DFT results

CoNiGeSi in Pmm2
functional: GGA-PBEsol
magnetization M: 0.11 Bohr magnetons per atom

Mn<sub>2</sub>ZrTiO<sub>6</sub> in R3, ε<sub>biax</sub> = +0.75% in the (0001) plane
functional: LAK
magnetization M: 0.00 Bohr magnetons per atom

Mn<sub>3</sub>SnN in R-3m
functional: WC
magnetization M: 0.00 Bohr magnetons per atom
experiment: Mn3SnN (perovskite, Pm-3m): saturation moment per atom = 0.396 μB (ferromagnetic, per Mn atom)

Cr<sub>2</sub>WMoN<sub>4</sub> in Pmm2, ε<sub>biax</sub> = +1.5% in the (001) plane
functional: WC
magnetization M: 0.25 Bohr magnetons per atom

Ca<sub>2</sub>RhO<sub>4</sub> in Cmce
functional: GGA-PBEsol
magnetization M: 0.10 Bohr magnetons per atom

TaMoO<sub>4</sub> in P2<sub>1</sub>/c
functional: GGA-PBE
magnetization M: 0.49 Bohr magnetons per atom

SbVSe<sub>4</sub> in P-6m2
functional: PBE+D3(BJ)
magnetization M: 0.16 Bohr magnetons per atom

Mn<sub>2</sub>Ag<sub>4</sub>GaSi in R-3m
functional: LDA
magnetization M: 1.01 Bohr magnetons per atom

CoNi2Cu in R3m
functional: r2SCAN+rVV10
magnetization M: 0.79 Bohr magnetons per atom

Ni2AsBr in P3m1, #156, P = 4 GPa
functional: LDA
magnetization M: 0.18 Bohr magnetons per atom

gamma′-Fe<sub>4</sub>C
functional: GGA-PBEsol
magnetization M: 1.59 Bohr magnetons per atom

Fe<sub>3</sub>NiBi<sub>8</sub>O<sub>16</sub> in C2
functional: r²SCAN
magnetization M: 0.07 Bohr magnetons per atom

BaCr2Zn9 in P6/mmm
functional: GGA-PBE
magnetization M: 0.00 Bohr magnetons per atom

BaCrSb<sub>2</sub> in I4/mmm, +2.4% axial strain in the [100] direction
functional: GGA-PBE
magnetization M: 0.00 Bohr magnetons per atom

Fe<sub>2</sub>CoNi in Pmmm, ε<sub>biax</sub> = -2% in the (001) plane
functional: LDA
magnetization M: 1.07 Bohr magnetons per atom

NiPt in P-6m2, +2.4% axial strain in the [0001] direction
functional: r²SCAN
magnetization M: 0.57 Bohr magnetons per atom
experiment: unstrained Ni0.5Pt0.5 (alloy, Fm-3m): saturation moment per atom = 0.22 μB (average moment per atom)

Tl<sub>2</sub>MnCoBr<sub>6</sub> in P-3m1
functional: GGA-PBEsol
magnetization M: 0.79 Bohr magnetons per atom

AgPdCrF<sub>6</sub> in P-31c
functional: PBE+U
magnetization M: 0.11 Bohr magnetons per atom

BaMn2As2 in I4/mmm, spins ferromagnetic
functional: AM05
magnetization M: 0.77 Bohr magnetons per atom

Fe<sub>2</sub>OS in P-6m2, under 10 GPa pressure
functional: LAK
magnetization M: 1.97 Bohr magnetons per atom

Fe<sub>3</sub>Mn in R-3m
functional: WC
magnetization M: 1.68 Bohr magnetons per atom

TiWAl<sub>4</sub> in F222
functional: GGA-PBE
magnetization M: 0.15 Bohr magnetons per atom

LaMn<sub>2</sub>Si<sub>2</sub> in I4/mmm
functional: WC
magnetization M: 0.71 Bohr magnetons per atom
experiment: saturation moment per atom = 0.616 μB (ThCr2Si2 type, powder, 4.2 K, at 20 kOe, Faraday method)

RePtNiGa in F-43m
functional: GGA-PBEsol
remark: not the ground state
magnetization M: 0.00 Bohr magnetons per atom